With r2SCAN0, we obtain for Sr23CaHf4O32 (space group No. 65) a theoretical energy band gap of 6.18 eV.
Calculations on Sc3InO6 (space group No. 148) with hybrid DFT (HSE06) yield a theoretical energy band gap of 5.67 eV.
With DFT (r2SCAN), we obtain for Y31NbAg32 (space group No. 229) (spin-paired calculation) a theoretical energy band gap of 0.00 eV.
Calculations on MgIn2Se2S2 (space group No. 166) with DD-r2SCANH with spin-orbit coupling yield a theoretical energy band gap of 2.63 eV.
With DFT (r2SCAN), we obtain for TiSi17N24 (space group No. 6) a theoretical energy band gap of 2.93 eV.
Calculations on Cd2Si2As3P (space group No. 5) with DD-RSH-CAM with spin-orbit coupling yield a theoretical energy band gap of 1.71 eV.
With an optimally tuned hybrid with spin-orbit coupling, we obtain for monoclinic SrCrO4 a theoretical energy band gap of 5.09 eV. In the lab, SrCrO4 (P21/c) shows a band gap of 2.44 eV (powder, UV-visible diffuse reflectance).
With GW (G0W0 from r2SCAN), we obtain for MgGa2GeN4 (space group I-42m) (start: r²SCAN) a theoretical energy band gap of 3.81 eV.
With r2SCAN+D4, we obtain for BiAl7C32N16H32Br24 (space group No. 5) a theoretical energy band gap of 2.14 eV.
Calculations on Cu3InTe4 (space group I-42m) with hybrid DFT (HSE06) yield a theoretical energy band gap of 0.00 eV.
With DFT (r2SCAN), we obtain for Ba3Cu2O5 (space group No. 71) a theoretical energy band gap of 0.90 eV.
With DFT (r2SCAN), we obtain for AgCu7Ga8O16 (space group No. 1) a theoretical energy band gap of 0.49 eV.
With hybrid DFT (HSE06), we obtain for Ba3ZnO4 (space group No. 62) a theoretical energy band gap of 4.36 eV.
With evGW0, we obtain for CdAlAsSe (space group No. 160) a theoretical energy band gap of 2.43 eV.
Calculations on Ge3VS8F48 (space group No. 2) with hybrid DFT (HSE06) yield a theoretical energy band gap of 3.50 eV.
With DFT (r2SCAN), we obtain for Cd16MnSi15N32 (space group P1) a theoretical energy band gap of 0.67 eV.
Calculations on C3H4O2N2 (space group No. 15) with hybrid DFT (HSE06) yield a theoretical energy band gap of 5.56 eV.
With GW (G0W0 from HSE06), we obtain for HgCdTeSe (space group No. 160) (start: HSE06) a theoretical energy band gap of 0.59 eV.
Calculations on Ba3SrTi4O12 (space group No. 107) with DFT (r2SCAN) yield a theoretical energy band gap of 2.24 eV.
With r2SCANh, we obtain for NaAg7Hf4(PO4)8 (space group No. 1) a theoretical energy band gap of 3.72 eV.
With hybrid DFT (HSE06), we obtain for Y16Bi15CuO48 (space group No. 1) a theoretical energy band gap of 1.66 eV.
With DFT (r2SCAN), we obtain for ScPtCu2 (space group No. 139) a theoretical energy band gap of 0.00 eV.
With r2SCANh, we obtain for RhAs2 (space group P21/c) a theoretical energy band gap of 0.81 eV. In the lab, it shows an optical gap of 1.15 eV (300 K, direct).
Calculations on NbBO4 (space group I-4) with G0W0 with spin-orbit coupling yield a theoretical energy band gap of 7.41 eV.
With DFT (r2SCAN), we obtain for LiRh4Al3 (space group No. 139) a theoretical energy band gap of 0.00 eV.
With hybrid DFT (HSE06), we obtain for Hf3Te2 (space group No. 139) a theoretical energy band gap of 0.00 eV.
Calculations on MgNi4O5(O2)2 (space group No. 13) with DFT (r2SCAN) yield a theoretical energy band gap of 0.68 eV.
With hybrid DFT (HSE06), we obtain for NiIn12V3O28 (space group No. 44) a theoretical energy band gap of 1.16 eV.
With r2SCAN+rVV10, we obtain for BiCoC3O3 (space group No. 141) a theoretical energy band gap of 1.80 eV.
With DFT (r2SCAN), we obtain for C3As4 (space group No. 215) a theoretical energy band gap of 0.00 eV.
Calculations on Sr2MgGe2O7 (space group No. 113) with hybrid DFT (HSE06) yield a theoretical energy band gap of 5.50 eV.
With hybrid DFT (HSE06), we obtain for Na2Ni(CN)4·3H2O (space group P-1) a theoretical energy band gap of 4.12 eV.